Simulation summary

formula & space group & system & functional & remark & maximum zone-center phonon frequency (no LO-TO splitting) [cm-1] & experiment \\
\hline
MgZnO2 & P3m1 & +2% biaxial strain in the (0001) plane & rigid-ion Morse (force field) & without LO-TO splitting & 623 & - \\
MgFeF4 & Cmmm & -0.75% uniaxial strain along [001] & PET-OMat-S (machine-learned potential) & without LO-TO splitting & 483 & - \\
rock-salt lithium chloride & Fm-3m, #225 & uniaxial [111] strain of -1% & BLYP & without LO-TO splitting & 125 & LiCl (Fm-3m): highest zone-centre phonon = 201 cm⁻¹ (film, far-infrared transmission) \\
rhombohedral magnesium tin nitride (MgSnN2) & R3m, #160 & - & LDA & without LO-TO splitting & 681 & - \\
orthorhombic FeSeS & Pmn2_1, #31 & +2.4% biaxial strain parallel to (100), zero out-of-plane strain & GGA-PBEsol & without LO-TO splitting & 375 & - \\
HfZr2TiO8 & I-42m & -3% biaxial strain in the (110) plane, other dimensions held & MACE-MPA-0 (machine-learned potential) & without LO-TO splitting & 745 & - \\
rhombohedral Mg2AsBr & R3m, #160 & 6 GPa & PET-OMat-S (machine-learned potential) & without LO-TO splitting & 360 & - \\
Al2Ru & Fm-3m & - & BLYP & without LO-TO splitting & 288 & - \\
orthorhombic Li2HOI & Pnma, #62 & - & SevenNet-l3i5 (machine-learned potential) & without LO-TO splitting & 3547 & - \\
orthorhombic MoW6 & Fmmm, #69 & - & EAM (force field) & without LO-TO splitting & 254 & - \\
tetragonal gallium tantalate (GaTaO4) & I4_1/amd, #141 & - & r²SCAN & without LO-TO splitting & 948 & - \\
cubic OsGe & P2_13, #198 & - & r²SCAN & without LO-TO splitting & 312 & - \\
rhombohedral vanadium(V) oxide (V2O5) & R-3m, #166 & - & GGA-PBEsol & doubtful: it relaxed to a cell whose proportions differ from the given one's by over 8%; without LO-TO splitting & 1050 & V2O5 (Pmmn): highest zone-centre phonon = 992 cm⁻¹ (Raman spectroscopy) \\
rock-salt lutetium nitride & - & - & GGA-PBEsol & without LO-TO splitting & 236 & LuN (Fm-3m): highest zone-centre phonon = 273 cm⁻¹ (film, far-infrared FTIR) \\
WMoSe2Te2 & P3m1 & +2.25% biaxial strain in the (0001) plane, other dimensions held & r2SCAN+rVV10 & without LO-TO splitting & 332 & - \\
cubic AlAg & P2_13, #198 & - & GGA-PBE & without LO-TO splitting & 262 & - \\
trigonal Ti3PbBa2O9 & P-3m1, #164 & - & GGA-PBEsol & without LO-TO splitting & 749 & - \\
MgSc2S4 & Fd-3m & - & PET-MAD-S 1.6 (machine-learned potential) & without LO-TO splitting & 358 & - \\
platinum disulfide (PtS2) & - & 2D slab, ε_biax = +2.4% in plane & rSCAN & without LO-TO splitting & 326 & - \\
tetragonal Al2Ni & I4/mmm, #139 & (001) plane strained biaxially by +1% & GGA-PBEsol & without LO-TO splitting & 455 & - \\
tetragonal Bi2MnMg & P4/nmm, #129 & - & MACE-MPA-0 (machine-learned potential) & doubtful: it relaxed to a cell whose proportions differ from the given one's by over 8%; without LO-TO splitting & 142 & - \\
monoclinic WVNbO8 & Cm, #8 & - & PET-MAD-S 1.6 (machine-learned potential) & without LO-TO splitting & 964 & - \\
cubic AlZnAu & F-43m, #216 & lattice parameters set to PtZnAl values & GGA-PBEsol & without LO-TO splitting & 263 & - \\
rhombohedral ordered NaLiS0.5Se0.5 & R3m, #160 & - & LDA & without LO-TO splitting & 319 & - \\